Simulation summary

titanium selenide TiSe, (100)-cut slab, ca. 10 Å thick, outermost selenium exchanged for boron by GGA-PBE → net magnetization 0.09 μB/atom
zinc oxide ZnO in F-43m, #216 by r2SCAN meta-GGA → volume 11.9 Å³/atom; vs lab value: ZnO (P63mc): volume = 11.90 Å³/atom (293 K, diffraction)
Au-Cu-In compound Au3CuIn2 in P4mm, #99, (110)-oriented surface, 10.0 Å thin film by WC → electronic density of states near the Fermi level (within about 0.2 eV) 0.331 states/eV per atom
Cd1 Pb1 S1 Te1 in Cm, #8 by SevenNet-0 (machine-learned potential) → volume 27.5 Å³/atom
Cd1 Pb1 Se1 Te1 in R3m, #160, neutral Cd vacancy (V_Cd), supercell of 28 atoms by DFT-LDA → theoretical maximum gap around the Fermi energy 0.318 eV, theoretical HOMO-LUMO gap 0.000 eV
hexagonal Na3Bi in P63/mmc, #194 by DFT-LDA (remark: doubtful: it includes the strain energy of another functional's geometry) → formation energy from the elements -0.32 eV atom⁻¹; vs lab value: formation enthalpy = -190.5 kJ/mol
I2 S1 Sb2 Se1 in P21/m, #11 by revPBE → theoretical maximum gap around the Fermi energy 1.404 eV, theoretical HOMO-LUMO gap 1.404 eV
CoCu3 in Pm-3m by GGA-PBE → largest atomic spin magnetic moment 1.421 μ_B, mixing energy relative to Co and Cu in the Fm-3m structure 181.3 meV atom⁻¹
Ag1 N2 Na1 O4 in Cm, #8 by GGA-PBEsol → theoretical maximum gap around the Fermi energy 1.593 eV, theoretical HOMO-LUMO gap 1.593 eV
Ge1 Mg2 O6 Ti1 in R3, #146 by GGA-PBE → theoretical band gap 3.16 eV
tantalum niobium nitride TaNb2N3 in P-6m2, #187 by GGA-PBEsol → volume 10.6 Å³/atom
ScInN2 in R-3m by GGA-PBE → length of lattice vector a 3.286 Å, c lattice constant 15.77 Å, ρ 6.346 g/cc, mean distance to the closest neighbouring atom 2.288 Å, separation of the closest pair of atoms 2.268 Å
Na4IrO4 in I4/m, (001) surface, 9.4 Å film by GGA-PBE → workfunction 3.21 eV
HfZrSn2S8 in Pm, sheet, 1 layer by r²SCAN+D3(BJ)-ATM → conduction band minimum below the vacuum level 5.26 eV
C5 Si3 Ta2 in I-4m2, #119 by DFT-LDA (remark: doubtful: it includes the strain energy of another functional's geometry) → formation energy from the elements 0.14 eV atom⁻¹
rutile-type PdF2 in P42/mnm, (100) surface, 4.8 Å film by vdW-DF-cx → electronic density of states near the Fermi level (within about 0.2 eV) 0.895 states/eV per atom